| Crystal | Symmetry | Case | Theory | Remark | Result | observed |
|---|---|---|---|---|---|---|
| SnSi2CGe2 | Imm2 | (001) biaxial strain, ε = +2% | PBEsol | - | mean atomic volume 19.4 Å³/atom | - |
| ordered In0.5Ga0.5 | C2/m | - | PBE | - | mean atomic volume 23.6 Å³/atom | - |
| K2ZnO2 | Immm | - | PBEsol | - | CBM effective mass 0.40 m_0 | - |
| GeSSe | C2 | C2 ordering | PBEsol | - | directionally averaged hole effective mass (harmonic mean) 0.525 m_0; ΔE vs. I212121 order 1.522 meV per atom | - |
| SrCaMn2Bi4 | P4mm | - | PBE | not the ground state | spin polarization near E_F -22.38 %; largest single-site spin moment (m_max) 3.634 Bohr magnetons | - |
| hcp Mg | P63/mmc | - | rVV10 | - | mean atomic volume 22.4 Å³/atom | volume 23.79 Å³/atom (diffraction) |
| CrVCN | R3m | - | PBE | - | average DOS within approximately ±0.2 eV of the Fermi level 0.630 states/eV per atom; average Fermi velocity 2.403 10⁵ m/s; spin polarization near E_F 34.24 %; largest single-site spin moment (m_max) 1.951 Bohr magnetons | - |
| Fe5Co2 | Fmmm | - | PBEsol | - | spin polarization near E_F -14.63 %; largest single-site spin moment (m_max) 2.419 Bohr magnetons | - |